r2SCAN meta-GGA run on Mg8In(4 1 1) slab in No. 139 (remark: perhaps lowered by a distortion) finished: E_surf = 0.7 J m⁻²
r2SCAN meta-GGA run on YV3O9 in P21/m finished: largest principal value of the r2SCAN BTE lattice thermal conductivity tensor at room temperature = 2.62 W/m-K
HSEsol run on magnesium germanium arsenide in No. 122 finished: magnetic moment = 0.0 μ_B/atom
HSE06 hybrid DFT run on Nb2SiTe4 in P-1 finished: computed band gap = 0.4 eV [experiment: Nb2SiTe4 (monoclinic layered, P21/c): band gap 0.39 eV (77 K, scanning tunnelling spectroscopy)]
r2SCAN meta-GGA run on CoPt8 in No. 139 finished: enthalpy of formation = -0.1 eV atom⁻¹
r2SCAN meta-GGA run on Hf6In2N in No. 225 finished: bulk modulus = 135 GPa
AMSET without the carriers' screening of phonons (r2SCAN's bands fitted to HSE06's, with spin-orbit coupling) run on YSc2N3 in No. 164 finished: AMSET hole drift mobility at T = 600 K = 38 cm2/V·s, AMSET-calculated p-type power factor maximized over carrier concentration at 600 K = 13.5 μW/(cm K²), Seebeck coefficient calculated with AMSET at 600 K and a hole concentration of 10¹⁹ cm⁻³ = 326 μV/K, maximum p-type thermoelectric figure of merit at 600 K (assumed κL) = 0.50, AMSET hole mobility along the second-best axis at 600 K = 37 cm2/V·s, polar optical phonon scattering rate of holes in the pure crystal at 600 K = 90.2 per ps
r2SCANh run on Mg2ZnTe3 in Cc finished: computed band gap = 3.1 eV